Simulation summary

DFT (PBE) gives an atomically thin sheet of V2O2ClBr (in-plane strain: +0.8%, biaxial) (remark: doubtful) a work function Φ of 5.07 eV.
DFT (PBE) predicts that rutile HfO2 ((001) plane strained biaxially by -3%) has a V/N of 12.3 A^3/atom. Experimentally, unstrained HfO2 (P21/c) has a volume of 11.53 Å³/atom (diffraction).
DFT (PBE) predicts that PbCdS2 [P3m1] (at 1.5 GPa) has a length of lattice vector a of 4.200 Å, a lattice constant c of 7.754 Å, a ρ of 5.380 g/cm^3, a mean nearest-neighbor separation of 2.613 Å, a minimum first-shell coordination distance d_min of S of 2.543 Å and a maximum distance from S to its first-shell neighbors of 2.766 Å.
PW91 predicts that HfGeO4 [P-4m2] (remark: doubtful: it includes the strain energy of another functional's geometry) has a ΔEf of -2.36 eV per atom.
DFT (PBE) gives HgSnSTe [P4/mmm] (at 1.5 GPa) a length of lattice vector a of 4.114 Å, a lattice constant c of 6.268 Å, a ρ of 7.495 g/cm^3, a mean nearest-neighbor separation of 2.909 Å and a mean distance between the tin site and the 6 closest atoms of 2.984 Å.
DFT (PBEsol) predicts that GaAlPAs [P3m1] ((0001) plane strained biaxially by +1%) has a length of lattice vector a of 3.964 Å, a lattice constant c of 12.85 Å, a ρ of 3.849 g/cm^3, a mean nearest-neighbor separation of 2.404 Å, a minimum first-shell coordination distance d_min of Ga of 2.371 Å and a maximum distance from Ga to its first-shell neighbors of 2.455 Å.
PET-OMat-S (machine-learned potential) predicts that marcasite FeS2 [Pnnm] has a lowest optical phonon frequency at Γ (imaginary shown as negative) of 197.9 1/cm.
PBE+D3(BJ) predicts that SnO [Pmn21] ((010) plane strained biaxially by +1%) has a theoretical lowest direct bandgap of 1.929 eV. As measured, unstrained SnO (P4/nmm) has a smallest direct gap of 2.27 eV.